crystal  symmetry  case  functional  remark  result  experimental value
trigonal Mn$_{2}$SbBr  P3m1  -  optB88-vdW  -  net magnetization 0.00 μB per atom  -
Pt  -  -  DFT (LDA)  -  bulk modulus B 303 GPa  bulk modulus = 288.4 GPa (extrapolated to 0 K)
Li3Zr2Ir3B  R3m  -0.75% uniaxial strain along [0001]  DFT-PBEsol  -  average transverse strain 0.196 %  -
rhombohedral ScAlO$_{3}$  R3c  -  DFT-PBE  -  a 5.111 angstrom; lattice parameter c 13.32 angstrom; crystallographic density D$_{x}$ 3.963 g/cm^3; average nearest-neighbor distance ⟨d$_{NN}$⟩ 1.928 angstrom  ScAlO3 (perovskite, Pnma): density = 4.28 g/cm³
GaB2N3  Imm2  +0.8% biaxial strain in the (001) plane  HSE06@PBE  -  calculated lowest direct bandgap 4.529 eV  -
hcp Y  P6$_{3}$/mmc  -  DFT-PBEsol  without LO-TO splitting  ω$_{max}$(Γ) 154 cm-1  -
Hf2Sb2TeSe  P21/m  at 3 GPa  DFT-r2SCAN  -  atomic volume 24.7 Å3/atom  -
monoclinic FeCo$_{5}$  Cm  under +5.4% shear between [001] and [010]  DFT-PBEsol  -  average nearest-neighbor distance ⟨d$_{NN}$⟩ 2.400 angstrom; min. Fe–1NN distance 2.408 angstrom; distance from Fe to its farthest first-shell neighbor 2.541 angstrom  -
orthorhombic TiMoN$_{2}$  Pmm2  -  DFT-PBEsol  -  near-Fermi-level density of states (DOS, window half-width ≈ 0.2 eV) 0.082 states/eV per atom; modulus of rigidity (Hill average) 248.0 GPa; Young's modulus (Voigt–Reuss–Hill average) 598.4 GPa; Voigt-Reuss-Hill Poisson ratio ν$_{VRH}$ 0.206; aggregate compressional wave velocity V$_{P}$ 9.503 km s⁻¹; transverse elastic wave velocity in the polycrystal 5.780 km s⁻¹  -
half-Heusler TiCoAs  -  under 5 GPa  r2SCAN+rVV10  -  atomic volume 13.9 Å3/atom  -
CdCl2-type NiCl$_{2}$  R-3m  (0001) in-plane biaxial strain of -4.5%  DFT (LDA)  without LO-TO splitting  ω$_{max}$(Γ) 282 cm-1  -
BaSrZr2O6  Fm-3m  -1.6% biaxial strain in the (001) plane  DFT (LDA)  -  strain energy 9.831 meV atom⁻¹; ⟨σ$_{∥}$⟩ (tension positive) -7.082 GPa  -
ZnS3  Pmm2  on the lattice of MgS3  DFT-PBEsol  doubtful: the k-mesh, or the interpolation on it, may be too coarse  average nearest-neighbor distance ⟨d$_{NN}$⟩ 2.342 angstrom; average distance from the Zn site to its 6 nearest neighbors 2.708 angstrom  -
rhombohedral NaLiTa$_{2}$O$_{6}$  R32  -  SevenNet-l3i5 (machine-learned potential)  -  modulus of rigidity (Hill average) 79.63 GPa; Young's modulus (Voigt–Reuss–Hill average) 199.4 GPa; c$_{11}$ 249.8 GPa; c$_{12}$ 57.33 GPa; c$_{13}$ 89.08 GPa; c$_{33}$ 238.2 GPa  -
triclinic WMo$_{3}$  P-1  -  PET-OMat-S (machine-learned potential)  -  formation energy per atom -0.01 eV per atom  -
Ca3Fe4Ge4  I-42m  -  DFT-PBE  -  calculated lowest unoccupied minus highest occupied band energy on the Brillouin-zone sampling grid (can exceed the band gap, 0 if smaller than 0.1 eV) 0.00 eV  -
Cs3K2Cl5  P4/mmm  -  DFT-PBE  -  CBM effective mass 0.38 m_e  -
rhombohedral FeCO$_{3}$  R-3c  in the CoCO$_{3}$ lattice  DFT-PBEsol  -  average nearest-neighbor distance ⟨d$_{NN}$⟩ 1.445 angstrom; average distance from the Fe site to its 6 nearest neighbors 2.069 angstrom  -
rhombohedral Zr$_{4}$SiO$_{10}$  R-3m  -  DFT-PBE  -  calculated band gap 2.54 eV  -
BiSbSe$_{3}$  -  2D slab  DFT-PBE  -  ionization energy 5.63 eV  -
trigonal TiYAl$_{2}$O$_{6}$  P-3m1  under +6.75% shear between [1-100] and [0001]  PET-OMat-S (machine-learned potential)  -  strain energy 18.86 meV atom⁻¹; stress in shear 8.187 GPa  -
trigonal InGaN$_{2}$  P3m1  under 6 GPa  GFN1-xTB (tight binding)  -  atomic volume 14.1 Å3/atom  -
rhombohedral NiRu  R-3m  (0001) in-plane biaxial strain of +1.2%  DFT-PBEsol  -  a 2.637 angstrom; lattice parameter c 24.52 angstrom; crystallographic density D$_{x}$ 10.78 g/cm^3; average nearest-neighbor distance ⟨d$_{NN}$⟩ 2.514 angstrom; min. Ru–1NN distance 2.564 angstrom; distance from Ru to its farthest first-shell neighbor 2.637 angstrom  -
rhombohedral Cu$_{2}$Sc$_{3}$GaO$_{8}$  R-3m  +3% equibiaxial strain in (11-20), other strain components zero  DFT-r2SCAN  -  net magnetization 0.14 μB per atom  -
ZrV4C3  P63/mmc  at 5 GPa  DFT-r2SCAN  -  a 2.919 angstrom; lattice parameter c 23.94 angstrom; crystallographic density D$_{x}$ 6.223 g/cm^3; average nearest-neighbor distance ⟨d$_{NN}$⟩ 2.137 angstrom; average distance from the Zr site to its 12 nearest neighbors 2.966 angstrom  -
C11b WSi$_{2}$  -  uniaxially strained by -3.6% along [001]  DFT (LDA)  -  minimum optical phonon frequency ω$_{min}$ at the Γ point (imaginary modes negative) 264.4 cm-1  -
tetragonal V$_{2}$FeAu  P4/mmm  -  DFT-PBE  -  near-Fermi-level density of states (DOS, window half-width ≈ 0.2 eV) 1.367 states/eV per atom; average electron speed at the Fermi level 2.472 10⁵ m/s; spin polarization near E$_{F}$ 16.90 %; maximum local spin moment 1.196 Bohr magnetons  -
NbP  F-43m  -  DFT-PBEsol  -  near-Fermi-level density of states (DOS, window half-width ≈ 0.2 eV) 1.009 states/eV per atom; energy difference ΔE with respect to the I41md phase 1082 meV atom⁻¹  -
orthorhombic WSi$_{2}$C$_{3}$  Imm2  -  DFT-PBE  -  crystallographic density D$_{x}$ 6.699 g/cm^3; average nearest-neighbor distance ⟨d$_{NN}$⟩ 1.916 angstrom; a 3.058 angstrom; unit-cell edge length b 9.635 angstrom; lattice parameter c 4.645 angstrom; average distance from the W site to its 4 nearest neighbors 2.078 angstrom  -
rhombohedral InPO$_{3}$  R3m  uniaxially strained by +0.75% along [11-20]  rev-vdW-DF2  -  lattice parameter c 6.789 angstrom; crystallographic density D$_{x}$ 5.376 g/cm^3; average nearest-neighbor distance ⟨d$_{NN}$⟩ 1.683 angstrom; min. P–1NN distance 1.542 angstrom; distance from P to its farthest first-shell neighbor 1.543 angstrom; average transverse strain -0.163 %  -
LiPt  P213  -  PET-MAD-S 1.6 (machine-learned potential)  -  formation energy per atom -0.41 eV per atom  -
LuYAl2O6  #121  -  DFT-PBE  -  directionally averaged hole effective mass (harmonic mean) 1.038 m_e  -